- LaRu2B6 [Immm]: PBE calculated Eg 0.0 eV
- potassium metaantimonate [Fd-3m]: HSE06 calculated Eg 3.2 eV
- MnH2 [P42/mnm]: r²SCAN calculated Eg 0.0 eV
- MgAl2Se4 [R-3m]: r2SCAN+rVV10 calculated Eg 1.8 eV
- osmium tetraphosphide [P21/c]: HSE06 calculated Eg 2.0 eV [measured: OsP4 (r, CdP4 type, P21/c): band gap = 0.4 eV (powder, 300 to 500 K, thermal gap, twice the resistivity activation energy, resistivity vs temperature)]
- Sr3Os2Tc2O12 [Cm]: r²SCAN calculated Eg 0.0 eV
- potassium hexafluorotantalate [Cmcm]: PBE calculated Eg 6.5 eV
- Tl2HgTe2 [I-42d]: HSE06 calculated Eg 1.1 eV
- ClF2 [P-1]: HSE06 calculated Eg 4.3 eV
- rubidium hexafluoroniobate [R-3m]: PBE calculated Eg 5.4 eV
- Na2CoH5 [P4/mmm], start: HSE06: GW (G0W0@HSE06) calculated Eg 3.8 eV
- KCaMoF5 [Pmmm]: HSE06 calculated Eg 2.5 eV
- Mg8O7(OH)2 [P-1]: r2SCAN+rVV10 calculated Eg 5.2 eV
- Rh3TeBr7 [P3m1]: G0W0 with spin-orbit coupling calculated Eg 2.0 eV
- LiFeRh2 [Fm-3m]: PBE calculated Eg 0.0 eV
- elpasolite Rb2KScF6: HSE06 calculated Eg 8.8 eV
- Ge4Te3Se [R3m]: r2SCAN+rVV10 calculated Eg 0.3 eV
- Mn3SbTe2 [Cmcm]: r²SCAN calculated Eg 0.0 eV
- Cs2MgBe2Se4 [P42/mcm]: r2SCAN+rVV10 calculated Eg 2.6 eV
- TmPt2Al [Fm-3m]: PBE (remark: 4f levels left out) calculated Eg 0.0 eV
- KMnCl3 [Imma]: r2SCAN+U+rVV10 calculated Eg 4.5 eV
- GdAu2 [P6/mmm]: r²SCAN calculated Eg 0.0 eV
- K4PdPtTe4 [Pmmm]: r²SCAN calculated Eg 0.7 eV
- orthorhombic Li2NiO2, start: r²SCAN: GW (G0W0@r2SCAN) calculated Eg 2.9 eV
- potassium tetrachlorogallate [I-4]: r2SCAN+rVV10 calculated Eg 5.2 eV
- alpha-AlF3 [R-3c]: HSE06 calculated Eg 10.5 eV [measured: band gap = 11.0 eV (approximate value)]
- LuBiTe3 [R3m]: HSE06 calculated Eg 1.4 eV
- Zn2VN3 [Cmc21]: GW (G0W0@r2SCAN) calculated Eg 2.4 eV [measured: Zn2VN3 (alloy, P63mc): band gap = 2.15 eV (film, optical transmittance edge)]
- RbNaMn2P2 [P4mm]: r2SCAN+rVV10 calculated Eg 0.7 eV
- lithium boron nitride [P42/mnm]: r²SCAN calculated Eg 4.0 eV
- TiMoB2 [Amm2]: PBE calculated Eg 0.0 eV
- beta-magnesium antimonide: r2SCAN+rVV10 calculated Eg 1.6 eV [measured: Mg3Sb2 (P-3m1): band gap = 0.82 eV (0 K)]